DFT (PBE) gives Sr(NO3)2 (strontium nitrate) [Pa-3] a cell length a of 7.924 Å. In experiments on it, a = 7.78 Å (293 K).
DFT (LDA) gives AlB2-type scandium diboride a c33 of 405 GPa, a c44 of 205 GPa and a c66 of 241 GPa.
r2SCAN+rVV10 predicts that Na2ZnSn2S6 [Fdd2] has a cohesive energy of 3.52 eV atom⁻¹.
HSEsol gives KTP-type rubidium titanyl arsenate an electronic contribution to the dielectric constant of 3.33.
revPBE+D3 predicts that CoF2 (cobalt(II) fluoride) [P4_2/mnm] (remark: D3 may have made this false) has a site-resolved spin magnetic moment of Co of 2.53 μ_B. In experiments on it, the ordered moment is 2.57 μB (rutile, powder, for Co, neutron diffraction).
revTPSS gives L12-ordered CoPt3 a heat of formation of -0.07 eV atom⁻¹.
vdW-DF-cx predicts that rhombohedral Bi [R-3m] has a cell length a of 4.541 Å and a lattice constant c of 11.607 Å. When it is measured, a = 4.537, c = 11.837 Å (A7, 293 K).
vdW-DF3-opt2 gives L10 iron platinum a heat of formation of -0.21 eV atom⁻¹. Experimentally, it has a formation enthalpy of -45.9 kJ/mol (give or take 0.02).
LAK predicts that monoclinic samarium oxide has a V/N of 15.4 Å³/atom. Experimentally, Sm2O3 (C2/m) has a volume of 14.97 Å³/atom (diffraction).
RPA predicts that HoPO4 [I41/amd] (on the r2SCAN structure) (remark: Reuss's bound; only a stand-in for this quantity) has a bulk modulus of 157 GPa. As measured, it has a bulk modulus of 152 GPa (zircon, single crystal, 300 K, high-pressure single-crystal XRD).
HSEsol predicts that MgS (magnesium sulfide) [F-43m] has a V/N of 22.4 Å³/atom. In experiments on MgS (Fm-3m), the volume is 17.61 Å³/atom (diffraction).
rev-vdW-DF2 gives alpha-cesium chloride [Pm-3m] a c33 of 38.0 GPa, a c44 of 10.3 GPa and a c66 of 10.3 GPa. Experiment gives it a C44 of 8 GPa (CsCl type, 298 K).
r2SCAN0 predicts that K3CdB5O10 [P2_1/c] has a cell length a of 7.538 Å, a b lattice parameter of 18.771 Å, a lattice constant c of 8.327 Å and a β of 120.75 deg.
PBE0 predicts that BiMg2VO6 [Pnma] has a total (electronic + ionic) dielectric constant of 11.7.
MS2 predicts that orthorhombic barium iodide has a cell length a of 8.931 Å, a b lattice parameter of 5.348 Å and a lattice constant c of 10.740 Å. Measurements on it find a = 8.922, b = 5.304, c = 10.695 Å (quoted from Brackett et al., on the paper's own axes).
r2SCAN+U with independent particles and HSE06's gap, where absorption reaches 1 per μm predicts that hausmannite (manganese(II,III) oxide) (structure optimized with r2SCAN+U) has a theoretical optical gap of 2.80 eV.